Within DFT-r2SCAN, NiGe in P2₁3, No. 198 is found to have a volume of 12.7 A^3/atom. Measurements on NiGe (Pnma) find a volume of 13.40 Å³/atom (diffraction).
Within SevenNet-l3i5 (machine-learned potential), NbNi₆Al in P-6m2, No. 187 is found to have a volume of 11.8 A^3/atom.
Within DFT-r2SCAN, Sc2O2Te in P-3m1 is found to have a volume of 15.9 A^3/atom.
InAlS₃ in R32, No. 155 was studied in PET-OMAD-S (machine-learned potential), where its volume equals 19.5 A^3/atom.
Within HISS, ZrZnSi in P-6m2, No. 187 is found to have a volume of 16.5 A^3/atom.
Ta₂SiP₃ in P-4m2, No. 115 was studied in DFT-r2SCAN, where its volume equals 15.0 A^3/atom.
LaHfN₂ in R-3m, No. 166 was studied in SCAN+rVV10, where its volume equals 14.0 A^3/atom.
Within DFT-r2SCAN, NaZnAsO₄ in I-4, No. 82 is found to have a volume of 14.2 A^3/atom.
Within DFT-PBEsol, Si₃GeC₄ in P-43m, No. 215 is found to have a volume of 10.7 A^3/atom.
Within DFT-HSE06, Al₅N₂PAs₂ in R3m, No. 160 is found to have a volume of 16.9 A^3/atom.
Within DFT-r2SCAN, Cd₂Zn₆S₅Se₃ in P3m1, No. 156 is found to have a volume of 22.1 A^3/atom.
RbLi₂SbBr₆ in R-3, No. 148 (+1.6% biaxial strain in the (0001) plane) was studied in MS2, where its volume equals 35.1 A^3/atom.
Ba2Zn in Amm2 was studied in MS-B86bl, where its volume equals 48.1 A^3/atom.
Within HISS, Zn₄Ag₄Ge in I4/mmm, No. 139 is found to have a volume of 16.4 A^3/atom.
Within rev-vdW-DF2, MoWS₆ in P4cc, No. 103 is found to have a volume of 24.2 A^3/atom.
Within PET-OMat-S (machine-learned potential), wurtzite ZnSe in P63mc (-1% biaxial strain in the (11-20) plane) is found to have a volume of 23.4 A^3/atom. In experiments on unstrained ZnSe (P63mc), the volume is 22.39 Å³/atom (diffraction).
Within r2SCAN+D3(BJ), 2H-WS₂ in P6₃/mmc, No. 194 (at 6 GPa) is found to have a volume of 16.5 A^3/atom. Measurements on WS2 (P63/mmc) at ambient pressure find a volume of 17.68 Å³/atom (diffraction).
Within DFT-r2SCAN, BaPtSe6 in P-1 is found to have a volume of 34.3 A^3/atom.
Within DFT-PBEsol, ScGa2AlN4 in P-4m2 is found to have a volume of 11.8 A^3/atom.
Within DFT-HSE06, Co₂HfSi₂ in I4/mmm, No. 139 (+1.5% biaxial strain in the (100) plane) is found to have a volume of 13.2 A^3/atom.
PdTeSe in P3m1, No. 156 was studied in HISS, where its volume equals 21.9 A^3/atom.
Within N12, ZrNbZn in I4mm, No. 107 is found to have a volume of 17.9 A^3/atom.
ScNbAl₄ in F-43m, No. 216 was studied in LAK, where its volume equals 17.0 A^3/atom.
Within DFT-r2SCAN, CuCrSe₂ in R3m, No. 160 is found to have a volume of 19.1 A^3/atom. Measurements on it find a volume of 18.89 Å³/atom (diffraction).
LaCN₂Cl in P2₁/m, No. 11 was studied in DFT-r2SCAN, where its volume equals 16.1 A^3/atom. In the lab, it shows a volume of 15.92 Å³/atom (diffraction).
TaMoAs₂ in Imm2, No. 44 (+1% biaxial strain in the (100) plane) was studied in DFT-r2SCAN, where its volume equals 17.0 A^3/atom.
Within DFT-PBEsol, delafossite AgAlO₂ in R-3m, No. 166 (-0.5% biaxial strain in the (0001) plane) is found to have a volume of 10.8 A^3/atom. In the lab, unstrained AgAlO2 (P63/mmc) shows a volume of 11.09 Å³/atom (diffraction).
Within r2SCAN+SOC, PdPtAgIn in I4/mmm, No. 139 is found to have a volume of 16.7 A^3/atom.
TiAgZnSn in P4mm, No. 99 was studied in HISS, where its volume equals 18.0 A^3/atom.
Within DFT-PBEsol, Ta₃TiC₂ in P-3m1, No. 164 is found to have a volume of 13.4 A^3/atom.
Sr₄Te₃ in R-3m, No. 166 (at 1.5 GPa) was studied in r2SCAN+rVV10, where its volume equals 38.8 A^3/atom.
Within rVV10, SnGe₃S₄ in P3m1, No. 156 is found to have a volume of 25.2 A^3/atom.